Simulation summary

We ran LAK on Bi2 Fe1 O6 Sc1 in R-3, #148 (constrained to the TiBi₂FeO₆ lattice) and found that its largest on-site spin moment is 4.142 μ_B.

We ran PBEsol on Mn4TaNbO9 in P3c1 (on the lattice of Mg4TaNbO9) and found that its largest on-site spin moment is 4.371 μ_B.

We ran TASK on Co1 Nb2 O6 in C2/m, #12 and found that its largest on-site spin moment is 2.747 μ_B.

We ran HSE06 on Te8 Ti3 V1 in R-3m, #166 and found that its largest on-site spin moment is 1.855 μ_B.

When Mo1 Na3 O4 in I-42m, #121 is calculated with TASK, the largest on-site spin moment is 0.749 μ_B.

We ran HSE12s on SiMnSe4 in C2/m (-0.5% biaxial strain in the (100) plane) and found that its largest on-site spin moment is 3.991 μ_B.

When Ca2 Mn1 O3 in Immm, #71 (under uniaxial strain of +2.4% in the [010] direction) is calculated with HSE06, the largest on-site spin moment is 4.560 μ_B.

When Cr4 Se8 Zr1 in P-3m1, #164 (+1.5% (0001) biaxial strain) is calculated with HSE06, the largest on-site spin moment is 3.081 μ_B.

When H4CoO2F2 in C2/m is calculated with vdW-DF, the largest on-site spin moment is 2.685 μ_B.

When LiMnPO in Pmma is calculated with r2SCAN, the largest on-site spin moment is 2.959 μ_B.

When Fe2 Hf1 O1 in Cmmm, #65 (ferromagnetic alignment) is calculated with r2SCAN, the largest on-site spin moment is 2.955 μ_B.

When F6 Mn1 Tc1 in Fm-3m, #225 (ferromagnetic configuration) is calculated with HSE06, the largest on-site spin moment is 4.634 μ_B.

When Er1 Pt4 Si3 Sr2 in P-4m2, #115 (-2% (001) biaxial strain) is calculated with PBEsol, the largest on-site spin moment is 2.567 μ_B and the average of the two in-plane principal stresses (tension taken as positive) is -2.331 GPa.

We ran r2SCAN on Cl6 Cr1 Rb1 V1 in P-31c, #163 and found that its largest on-site spin moment is 3.119 μ_B.

We ran r2SCAN on Al2 Co3 Se6 in R3, #146 (ferromagnetic alignment) and found that its largest on-site spin moment is 2.392 μ_B.

When F6 Mo1 Ni1 in R-3, #148 is calculated with PBEsol+SOC, the largest on-site spin moment is 1.516 μ_B and the largest orbital moment magnitude on any atom is 0.149 μ_B.

We ran optB86b-vdW+U on Cr1 O3 Si1 in Pmma, #51 (ferromagnetic alignment) and found that its largest on-site spin moment is 3.720 μ_B.

We ran r2SCAN on Br3 Cs1 Mn1 in P6₃/mmc, #194 (-1% (0001) biaxial strain) (remark: not the ground state) and found that its largest on-site spin moment is 4.597 μ_B, its mL (most magnetic element) is 0.013 μ_B, its elastic strain energy is 0.769 meV atom⁻¹ and its average of the two in-plane principal stresses (tension taken as positive) is -0.380 GPa. Measurements on unstrained Br3 Cs1 Mn1 (P63/mmc) find an ordered moment of 3.3 μB (for Mn, neutron diffraction).

When Se2 Te6 Ti5 in C2/m, #12 (constrained to the Hf₅Te₆Se₂ lattice) is calculated with HSE06 (remark: doubtful), the largest on-site spin moment is 0.762 μ_B.

When alpha-Fe2O3 in R-3c is calculated with r2SCAN+rVV10, the largest on-site spin moment is 4.184 μ_B. Measurements on Fe2O3 (R-3c) find an ordered moment of 5 μB (α, corundum, for Fe, approximate, neutron diffraction).

We ran HSE06 on Cr1 O4 V1 in C2/m, #12 (constrained to the NiVO₄ lattice) and found that its largest on-site spin moment is 2.444 μ_B. Experimentally, unstrained Cr1 O4 V1 (Cr1 O4 V1 type, Cmcm) has an ordered moment of 2.1 μB (for Cr, neutron diffraction).

When Gd2 S2 Te1 in P-3m1, #164 is calculated with PBEsol, the largest on-site spin moment is 6.770 μ_B.

We ran LDA+U on BiVF6 in R-3 and found that its largest on-site spin moment is 1.835 μ_B.

When Mn1 O8 Ta3 in Cm, #8 (constrained to the V₃MnO₈ lattice) is calculated with HSE06, the largest on-site spin moment is 3.872 μ_B.